First-principles data

| crystal | symmetry | system | theory | result | experiment |
|---|---|---|---|---|---|
| aluminum telluride (Al$_2$Te$_5$) | Cmc2$_1$ | under biaxial strain of +2% in the (001) plane | r2SCANh+SOC | computed energy gap 1.6 eV | - |
| L12 TiPd$_3$ | - | +3% [111] uniaxial strain | PBEsol | strain energy per atom 12.07 meV/atom; stress along the uniaxial loading direction (positive for tension) 8.747 GPa | - |
| zinc sulfide (ZnS) | P3m1 | under biaxial strain of +2% in the (11-20) plane | r²SCAN | mean atomic volume 20 Å³ per atom | unstrained ZnS (8-layer polytype, P63mc): volume 19.71 Å³/atom (diffraction) |
| yttrium scandium rhodium silicide (Y$_3$Sc$_3$RhSi$_2$) | P-62m | - | HSE12 | density of states within about 0.2 eV of the Fermi energy 0.667 states/eV per atom | - |